First-principles data

Q: What does r2SCAN give for BiLaO2Se (space group Amm2, No. 38)?
A: The net magnetic moment is 0.00 μB/atom.

Q: What does r2SCAN give for iota-phase Ce7O12?
A: The volume is 15.6 Å³/atom.
Measurements on Ce7O12 (R-3) find a volume of 15.64 Å³/atom (diffraction).

Task: estimate the r²SCAN+rVV10 result for CsS2Ta (space group P63/mmc, No. 194).
Answer: density 7.15 g/cm³, energy above competing phases 135 meV/atom, cohesive energy 5.08 eV/atom and states at Fermi level 0.04 per eV per atom

Q: What does r2SCAN give for Rh (space group P-62m) (remark: with most of the surface rearranged)?
A: The mean surface energy of the equilibrium shape is 2.12 J/m², the share of the equilibrium shape on its main form of face is 32 %, the flatness of the equilibrium shape is 1.56, the elongation of the equilibrium shape is 1 and the formation energy of a 5 nm particle is 0.322 eV per atom.

Q: What does r2SCAN give for O6Sr3Ta (space group P21/c, No. 14)?
A: The formation energy is -2.99 eV/atom.

Q: What does r²SCANh give for CdMg23N16 (space group P1, No. 1)?
A: The volume is 12.3 Å³/atom.

Task: estimate the r²SCAN+rVV10 result for the Cl12La2Zn3 (001) surface (space group C2/c, No. 15).
Answer: surface energy 0.32 J/m2

Task: estimate the r2SCAN result for Ba3CaPt8U4 (space group Cmm2, No. 35).
Answer: largest atomic moment 2.21 μB, magnetisation 0.00 T, size of the spin polarisation at Fermi level 0.00 % and lead of parallel spins over the best other order -17.9 meV per magnetic atom

Q: What does r2SCAN give for AuCTaV (space group P-3m1, No. 164)?
A: The density is 13.30 g/cm³, the cohesive energy is 6.37 eV/atom and the states at Fermi level is 0.471 per eV per atom.

Task: estimate the TASK result for InPO4 (space group Pnma).
Answer: calculated excess of the least direct gap over the band gap in TASK 0.11 eV

Q: What does r2SCAN give for B2NbTi (space group Cmcm, No. 63)?
A: The density is 6.15 g/cm³, the cohesive energy is 6.74 eV/atom and the states at Fermi level is 0.331 per eV per atom.

Task: estimate the r2SCAN result for CdS4Zn3 (space group I-42m, No. 121).
Answer: density 4.34 g/cm³, energy above competing phases 11 meV/atom and cohesive energy 3.08 eV/atom

Task: estimate the HSE06 result for C2SiTh (space group I-42d, No. 122).
Answer: calculated least direct gap 0.91 eV and calculated band gap with spin-orbit coupling 0.87 eV

Q: What does r2SCAN give for the ThCr2Si2-type As2Ni2Sm (001) surface (no spin)?
A: The surface energy is 1.07 J/m2.

Task: estimate the r2SCAN result for HfPt6Rh2 (space group P-31m, No. 162).
Answer: largest atomic moment 0.57 μB, magnetisation 0.00 T, size of the spin polarisation at Fermi level 0.00 % and lead of parallel spins over the best other order -12 meV per magnetic atom

Q: What does HSE06 give for F2Mg2Se (space group I41/amd, No. 141)?
A: The calculated least direct gap is 4.21 eV, the calculated band gap with spin-orbit coupling is 4.07 eV, the density is 3.04 g/cm³ and the energy above competing phases is 96 meV/atom.